Computed values

At the DFT-HSE06 level, Fe<sub>9</sub>O<sub>10</sub> (P-1) shows a computed least direct gap of 1.82 eV, a density of 5.62 g/cm³ and an energy above competing phases of 40 meV/atom.
At the r2SCAN+U level, BaEr2CoO5 (Immm) (remark: 4f levels left out) shows a computed least direct gap of 2.42 eV.
At the DFT-HSE06 level, Cr<sub>7</sub>O<sub>24</sub>P<sub>6</sub> (P-1) shows a computed least direct gap of 2.26 eV, a density of 3.83 g/cm³ and an energy above competing phases of 6 meV/atom.
According to DFT-HSE06, ordered Ba<sub>0.5</sub>Sr<sub>0.5</sub>S (P4/mmm) has a computed least direct gap of 3.24 eV, a density of 3.94 g/cm³ and an energy above competing phases of 33 meV/atom.
At the DFT-HSE06 level, AgI<sub>4</sub>In (P2/c) shows a computed least direct gap of 1.43 eV and a computed band gap with spin-orbit coupling of 1.04 eV.
According to DFT-HSE06, RbCaBr<sub>3</sub> (rubidium calcium bromide) (Pnma) has a computed least direct gap of 5.57 eV.
At the DFT-HSE06 level, ordered Hg<sub>0.4</sub>Cd<sub>0.4</sub>Zn<sub>0.2</sub>Se (C2) shows a computed least direct gap of 0.93 eV.
According to r2SCANh, HfGeO<sub>4</sub> (hafnium germanate) (I4<sub>1</sub>/a) has a computed least direct gap of 6.18 eV, a density of 8.50 g/cm³ and an energy above competing phases of -20 meV/atom.
At the DFT-HSE06 level, F<sub>2</sub>Mg<sub>3</sub>O<sub>4</sub>Si norbergite shows a computed least direct gap of 7.19 eV.
At the DFT-HSE06 level, Na₂La(CO₃)(PO₄) (P2₁/m, #11) shows a computed least direct gap of 6.03 eV.
According to DFT-HSE06, Hg<sub>2</sub>MgSe<sub>3</sub> (Imm2) has a computed least direct gap of 0.97 eV and a computed band gap with spin-orbit coupling of 0.87 eV.
At the DFT-HSE06 level, O<sub>6</sub>VY<sub>3</sub> (R-3) shows a computed least direct gap of 3.11 eV.
At the DFT-HSE06 level, BaAg2SiTe4 (I222) shows a computed least direct gap of 0.18 eV and a computed band gap with spin-orbit coupling of 0.27 eV.
According to DFT-HSE06, SrCaO2 (P4/mmm) has a computed least direct gap of 4.94 eV.
According to DFT-HSE06, O<sub>13</sub>Pb<sub>4</sub>Sb<sub>2</sub>Ti<sub>2</sub> (P1) has a computed least direct gap of 3.20 eV.
Experimentally, LiBO2 (P21/c) has an optical gap of 7.56 eV (vacuum-UV transmission cutoff). At the DFT-HSE06 level, LiBO2 (I-42d) shows a computed least direct gap of 9.29 eV.
According to DFT-HSE06, anti-Ruddlesden-Popper OSb<sub>2</sub>Sr<sub>4</sub> (I4/mmm) has a computed least direct gap of 1.69 eV and a computed band gap with spin-orbit coupling of 1.35 eV.
According to DFT-HSE06, C<sub>3</sub>Ca<sub>2</sub>O<sub>9</sub>Sr (P31c) has a computed least direct gap of 6.67 eV.
According to DFT-HSE06, CdZnTe2 (I-42d) has a computed least direct gap of 1.88 eV.
According to DFT-HSE06, KScTe<sub>2</sub> (R-3m) has a computed least direct gap of 2.25 eV.
Measurements on MgZnO2 (alloy, P63mc) find a band gap of 4.5 eV (film). At the DFT-HSE06 level, MgZnO2 (Pna21) shows a computed least direct gap of 3.87 eV, a density of 4.26 g/cm³ and an energy above competing phases of 40 meV/atom.
At the r2SCAN+U level, Fe2Ge3O8 (C2/m) shows a computed least direct gap of 1.95 eV.
According to DFT-HSE06, Sc4C3 (I-43d) has a computed least direct gap of 0.97 eV.
As measured, Zn2SiO4 (willemite, R-3) has a band gap of 5.4 eV. At the DFT-r2SCAN level, Zn<sub>2</sub>SiO<sub>4</sub> (zinc silicate) (R-3) (NM calculation) shows a computed least direct gap of 3.49 eV.